First-principles data

formula, symmetry, case, experiment, method, calculated electronic band gap [eV]
K2SO4, Pnma, -, -, r2SCAN0, 8.63
tetragonal thallium indium ditelluride, -, at the r2SCAN+rVV10 geometry, band gap 0.86 eV (indirect), QSGW with the vertex, 1.20
SnNb2O6, C2/c, on the r2SCAN structure, "optical gap 2.3 eV (powder, diffuse reflectance)", r2SCAN0, 3.37
monoclinic chlorate of potash, P2₁/m, -, band gap 8.0 eV (reflection and photoemission yield spectra), AM05, 5.54
CsCl-type CsAu, Pm-3m, on the r2SCAN structure, "optical gap 2.5 eV (strong excitonic absorption threshold, weaker absorption at lower energies, optical absorption)", evGW0, 2.58
CoP2, P21/c, -, "band gap 0.34 eV (powder, temperature dependence of resistivity)", vdW-DF3-opt2, 0.47
antiferroelectric orthorhombic sodium niobium oxide, Pbcm, using the r²SCAN-relaxed structure, band gap 3.4 eV (approximate typical value), HISS, 4.60
LiEuPSe4, Ama2, on the r2SCAN+rVV10 structure, band gap 2.0 eV, r2SCANh, 0.79
akimotoite (magnesium metasilicate), -, -, "MgSiO3 (enstatite, Pbca): band gap 8.8 eV (300 K, normal-incidence specular reflectance)", B3LYP, 8.36
ThO2, Fm-3m, on the r2SCAN structure, "band gap 5.4 eV (fluorite (cubic), single crystal, spectroscopic ellipsometry)", PBEsol-1/2, 6.71
ZnSc₂S₄ thiospinel, -, using the r²SCAN-relaxed structure, band gap 2.1 eV (spinel), DD-RSH-CAM with spin-orbit coupling, 2.00
sulvanite copper niobium selenide, -, using the r²SCAN-relaxed structure, "band gap 2.14 eV (powder, optical absorption)", DD-r2SCANH with spin-orbit coupling, 2.36
AuI, P42/ncm, -, -, HSE, 3.51
cesium silver bismuth chloride double perovskite, Fm3̄m, -, "band gap 2.77 eV (cubic double perovskite, powder, optical absorption)", "HSE06, corrected for spin-orbit coupling", 2.48
cotunnite-type thorium(IV) sulfide, -, -, -, r²SCAN, 1.43
AgPd(IO₃)₃, P1̄, -, -, r2SCAN+rVV10, 1.82